Ti5S8 in C2/m was studied in SevenNet-0 (machine-learned potential), where its atomic volume equals 18.2 Å³ per atom.
Within SevenNet-l3i5 (machine-learned potential), VMnFe₄ in P6̄m2 is found to have an atomic volume of 11.6 Å³ per atom.
Experimentally, MgH2 (P42/mnm) has a volume of 10.27 Å³/atom (diffraction). alpha-magnesium hydride was studied in vdW-DF, where its atomic volume equals 10.5 Å³ per atom.
Measurements on unstrained C (P63/mmc) find a volume of 5.56 Å³/atom (diffraction). lonsdaleite (carbon) ((101̄0) plane strained biaxially by -1.5%) was studied in PBE, where its atomic volume equals 5.5 Å³ per atom.
Within SevenNet-l3i5 (machine-learned potential), Mo₃Co in Cmmm is found to have an atomic volume of 14.7 Å³ per atom.
Within PBE, YSc₂InN₄ in Cmme is found to have an atomic volume of 12.8 Å³ per atom.
Within AM05, Y₄MgZnSe₈ in F4̄3m (at 0.5 GPa) is found to have an atomic volume of 27.2 Å³ per atom.
Ba2CrReO6 in Fm-3m was studied in PBEsol (remark: doubtful), where its atomic volume equals 12.4 Å³ per atom.
Within PBEsol, Ag₄PdNiSn₂ in Pm ((001) plane strained biaxially by +2%) is found to have an atomic volume of 16.9 Å³ per atom.
Within bond-order (force field), Cd₃SeTe₂ in I4̄m2 (at 1.5 GPa) is found to have an atomic volume of 30.7 Å³ per atom.
Al6AsSb5 in Cm was studied in r2SCAN, where its atomic volume equals 28.4 Å³ per atom.
MgZnO₂ in I4̄2d was studied in PBE+D3(BJ), where its atomic volume equals 12.7 Å³ per atom.
In the lab, unstrained LaGaO3 (Pnma) shows a volume of 11.74 Å³/atom (diffraction). Within PBE, lanthanum gallate in Imma (uniaxial [001] strain of +0.75%) is found to have an atomic volume of 12.2 Å³ per atom.
As measured, Ni3Sn2S2 (R-3m) has a volume of 16.25 Å³/atom (diffraction). Within PBEsol, shandite-type Ni₃Sn₂S₂ in R3̄m is found to have an atomic volume of 15.8 Å³ per atom.
Within PBEsol, LaAlPb in I4₁md is found to have an atomic volume of 27.2 Å³ per atom.
Measurements on unstrained NiSc (Pm-3m) find a volume of 15.94 Å³/atom (diffraction). NiSc in Pm3̄m ((001) plane strained biaxially by -1.5%) was studied in PBEsol, where its atomic volume equals 15.0 Å³ per atom.